Calculated properties

Formula & Symmetry & Case & Theory & Remark & Result & lab value \\
\hline
BaTeO3 & P21/m & - & PET-OMAD-S (machine-learned potential) & - & volume 18.5 Å³/atom & volume 18.76 Å³/atom (diffraction) \\
In2Al2PAsSb2 & Cm & uniaxial [100] strain of -0.5% & DFT-PBEsol & - & lowest optical phonon at the zone centre (negative if imaginary) 33.95 cm⁻¹ & - \\
HgAg2SiSe3Te & Cm & (001)-plane biaxial strain: +1.5%, cell clamped out of plane & DFT-r2SCAN & - & mean distance to the nearest neighbour 2.480 Å; shortest distance from Se to its first shell of neighbours 2.302 Å; longest distance from Se to its first shell of neighbours 2.820 Å & - \\
ZnIr2Y2 & Immm & - & DFT-PBEsol & - & longitudinal speed of sound in a polycrystal 4.235 km/s; transverse speed of sound in a polycrystal 2.035 km/s; elastic Debye temperature 253.2 K & - \\
GaIn4As2P3 & R3m & - & optB88-vdW & doubtful: it includes the strain energy of another functional's geometry & formation energy -0.21 eV/atom & - \\
Al3GaAs2Sb2 & P3m1 & applied [0001]–[11-20] shear of +3.38% & DFT-PBEsol & - & energy relative to the unstrained cell 2.351 meV/atom; shear stress 0.864 GPa & - \\
Be2CdZn2Te5 & I-4m2 & - & DFT-HSE06 & without LO-TO splitting & highest zone-center phonon frequency 484 cm-1 & - \\
Al3GaSbAs3 & Pmm2 & - & DFT-PBEsol & doubtful & static dielectric constant 13.2 & - \\
KNaSeS & P3m1 & - & DFT-r2SCAN & doubtful: two programs disagree under PBEsol & hole mass (harmonic mean over directions) 1.273 m_e & - \\
Fe2Co3Ge & P-3m1 & - & r2SCAN+rVV10 & - & formation energy -0.23 eV/atom & - \\
ceria (CeO2) & Fm-3m & biaxially strained by -3% in the (110) plane & HSE06+BSE & doubtful & binding energy of the lowest direct exciton 0.420 eV; energy of the lowest bright exciton 3.341 eV; refractive index at 589 nm with excitons 2.680 & unstrained CeO2 (Fm-3m): refractive index 2.42 (at 589 nm) \\
TiZrHfS6 & Cm & - & r2SCAN+D3(BJ) & - & hole mass (harmonic mean over directions) 0.713 m_e; highest zone-centre vibration of the computed cell 354.6 cm⁻¹ & - \\